r²SCAN gives the (130) face of SrTm$_{2}$O$_{4}$ (Cmcm) an E$_{surf}$ of 1.01 J/m^2.
phonons at Γ and the response to a field (r2SCAN+D4) predicts that Bi$_{2}$OS$_{2}$ (P4/nmm) (temperature: 300, carriers: electrons, doping: 19) has a DC dielectric constant specified in the AMSET settings of 173.9 and an effective energy of the polar optical phonons of 31 meV.
r²SCAN gives the (110) face of cubic strontium titanium trioxide (Pm$\bar{3}$m) an E$_{vac}$ − E$_{VBM}$ of 6.31 eV. Experimentally, SrTiO3 (cubic perovskite, Pm-3m) has an ionisation energy of 7.5 eV ((001) face, photoelectron spectroscopy).
r²SCAN predicts that KCuZnTiS$_{4}$ (Ama2) has a B$_{0}$ of 23 GPa.
a learned potential, on a structure that the potential relaxed and DFT didn't gives Mg$_{2}$CdO$_{3}$ (Fddd) a mean atomic volume of the structure optimised with a machine-learned potential and not with DFT of 10.46 Å3/atom, a MLIP formation energy (MLIP-relaxed structure, no DFT relaxation) of -2.438 eV/atom and a MLIP energy above competing phases (MLIP-relaxed structure, no DFT relaxation) of 80 meV/atom.
r²SCAN predicts that LiMg$_{2}$Hf$_{9}$N$_{12}$ (P$\bar{3}$m1) has a magnetic moment per atom of 0.00 Bohr magnetons per atom.
band alignment (HSE06, as a correction to r2SCAN+rVV10) predicts that the (10-14) surface of NaDyO2 (R-3m) (against: CdTe) (remark: about 2.2 eV less on a face of like energy; 4f levels left out) has a HSE06 hole injection barrier from CdTe at the lowest-energy surface of -0.10 eV and a lower of the HSE06 electron and hole injection barriers from CdTe of -0.10 eV.
r²SCAN gives CaLu$_{2}$ZrS$_{6}$ (C2/m) an electronic dielectric permittivity ε$_{el}$ (r2SCAN meta-GGA) of 5.69.